First-principles data

We ran LDA on a neutral H vacancy (1-fold site) in CsH2PO4 (P21/m) (32-atom cell) and found that its total spin magnetic moment of the cell is 1 Bohr magnetons and its highest spin moment of any atom is 0.447 Bohr magnetons. We ran PBE+D3(BJ) on hcp Cd (P63/mmc) and found that its calculated Eg is 0.00 eV. As measured, it has a band gap of 0 eV (a metal, no gap). When a neutral Cl vacancy (3-fold site) in cotunnite (PbCl2) (Pnma) (24-atom cell, Cl-rich) is calculated with r2SCAN+rVV10 (remark: doubtful: it includes the strain energy of another functional's geometry), the defect formation enthalpy ΔHf is 3.68 eV. We ran PBEsol on N_O in CuO (copper monoxide) (P42/mmc) (1 in 16) and found that its ΔE_sub is 2.49 eV. When a (100)-oriented surface of yttrium aluminum nitride (YAl4N5) (C2/m) (17.4 Å film) is calculated with PBEsol, the ionization energy is 5.10 eV. When a (110)-oriented surface of intermetallic RuNiAl2 (P4/mmm) (8.4 Å film) is calculated with PBE, the electron work function is 4.93 eV. When Sb_Ge (site 1 of 5) in Ge5Si3C2 (Cm) (10% Sb) is calculated with r2SCAN, the lattice constant a is 19.17 Å, the length of lattice vector b is 3.718 Å, the c-axis length is 5.079 Å, the mean dopant–neighbour distance over the 4 closest atoms is 2.590 Å and the change in average atomic volume is 2.710 %. We ran PBE+D3(BJ) on a sheet of W3MoS7Te (Cm) (1 layer) (remark: doubtful) and found that its ionization energy is 5.22 eV. When P_Se in Bi2O2Se (bismuth oxyselenide) (I4/mmm) (1 in 5) is calculated with WC, the highest spin moment of any atom is 0.447 Bohr magnetons. We ran PET-OMat-S (machine-learned potential) on intermetallic Hf3Zr (P-6m2) and found that its ΔHf is 0.00 eV per atom. We ran PBEsol on Ga5P2As2Sb (Cm) and found that its lattice constant a is 13.27 Å, its length of lattice vector b is 4.002 Å, its c-axis length is 9.790 Å, its theoretical density is 5.009 g/cm³, its average nearest-neighbor distance ⟨dNN⟩ is 2.401 Å and its angle β between the conventional lattice vectors a and c is 119.5 deg. When V_Bi^{0} (site 1 of 2) in Bi4S3Te3 (P-1) (30-atom cell) is calculated with r2SCAN+D3(BJ)-ATM, the total spin magnetic moment of the cell is 1 Bohr magnetons and the highest spin moment of any atom is 0.318 Bohr magnetons.